DFT results

| formula | symmetry | system | theory | remark | result | lab value |
|---|---|---|---|---|---|---|
| Ga₂ScN₃ | Pmn2₁ | - | DFT-r2SCAN | - | density 5.41 g/cm³; energy relative to competing phases 73 meV atom⁻¹; atomization energy per atom 5.10 eV/atom | - |
| Fe₂(SO₄)₂(OH)₂·7H₂O | P1 | - | r2SCAN+U+rVV10 | - | shear modulus 14 GPa; Young's modulus 38 GPa | - |
| α-boric oxide | - | - | r2SCAN+rVV10 | - | static dielectric constant κ 5.1 | B2O3 (amorphous): static permittivity 3.2 (trace sodium oxide impurity) |
| Mg2SiO4 | P1 | - | DFT-r2SCAN | - | atomic volume 12.6 Å³/atom | Mg2SiO4 (Pnma): volume 10.31 Å³/atom (77 K, diffraction) |
| AlIrMn₂ | P4/mmm | - | DFT-r2SCAN | - | shear modulus 92 GPa; Young's modulus 231 GPa | - |
| KLi4Ba3H11 | P212121 | - | DFT-r2SCAN | - | density 3.14 g/cm³; energy relative to competing phases 33 meV atom⁻¹; atomization energy per atom 2.59 eV/atom | - |
| silicon dioxide | Ama2 | - | DFT-r2SCAN | - | atomic volume 15.1 Å³/atom | SiO2 (P3221): volume 12.56 Å³/atom (diffraction) |
| Pt3Hg2Se2 | I213 | - | DFT-r2SCAN | - | net spin moment 0.00 μB/atom | - |
| VTiN₂ | C2/c | - | DFT-r2SCAN | - | maximum local magnetic moment 1.40 μ_B; spontaneous magnetization 0.00 T; magnitude of the spin polarisation of the Fermi-level density of states 0.00 %; magnetic energy difference ΔE = E_other − EFM (lowest-energy other order) -195 meV per magnetic atom | - |
| rubidium tetrafluoroborate | Pnma | (211) face | DFT-r2SCAN | - | γ_surf 0.19 J/m2 | - |
| Mn₄MoC₂ | C2/c | (11-1) face | DFT-r2SCAN | - | γ_surf 1.98 J/m2 | - |
| AuTh₃AsSe | Imm2 | - | r2SCAN+rVV10 | - | atomic volume 27.2 Å³/atom | - |
| K3Na2Sr3Nb4Mo4O24 | P-43m | - | DFT-r2SCAN | - | maximum local magnetic moment 0.56 μ_B; spontaneous magnetization 0.00 T; magnitude of the spin polarisation of the Fermi-level density of states 0.00 %; magnetic energy difference ΔE = E_other − EFM (lowest-energy other order) -34 meV per magnetic atom | - |
| VTe2 | C2/m | double counting: fixed, bands: r2scan, kelvin: 600 | r2SCAN+DMFT at 600 K with a fixed double counting, paramagnetic | - | calculated paramagnetic-phase band gap from dynamical mean-field theory 0.0 eV; maximum single-axis long-lived local moment of the paramagnetic phase from DMFT 1.01 μ_B; largest DMFT instantaneous local moment m_inst along the spin quantisation axis 2.06 μ_B | - |
| In2WN4 | P21/c | - | DFT-r2SCAN | - | net spin moment 0.00 μB/atom | - |
| V₂TaC₂ | I4/mmm | - | DFT-r2SCAN | - | formation energy from the elements -0.52 eV/atom | - |
| Mg3MnO4 | R-3m | - | DFT-r2SCAN | - | maximum local magnetic moment 4.16 μ_B; spontaneous magnetization 0.00 T; magnetic energy difference ΔE = E_other − EFM (lowest-energy other order) -76 meV per magnetic atom | - |
| Zr₃Fe₃Mn₂Y₄Sr₄O₂₄ | Cc | - | DFT-HSE06 | - | maximum local magnetic moment 4.01 μ_B; spontaneous magnetization 0.00 T; magnetic energy difference ΔE = E_other − EFM (lowest-energy other order) -56 meV per magnetic atom | - |
| Mn₃MoSm₂Ge₄ | C222 | (110) face | DFT-r2SCAN | - | γ_surf 1.39 J/m2 | - |
| YEuCsF₇ | Cm | (40-1) face | r2SCAN+rVV10 | may be polar | γ_surf 0.54 J/m2 | - |
| Re₂MoSi | Fm-3m | - | DFT-PBEsol | - | bulk elastic modulus 315 GPa | - |
| V₂ZrO₆ | C2/m | - | r2SCAN+U | - | calculated E_gap 1.14 eV | - |
| Pd₆MnLa | Fm-3m | - | DFT-r2SCAN | - | shear modulus 44 GPa; Young's modulus 119 GPa | - |
| Cu3FeSc2Rh2O9 | P-6m2 | - | r2SCAN+U | the magnetic order is undecided | maximum local magnetic moment 3.73 μ_B; spontaneous magnetization 0.00 T | - |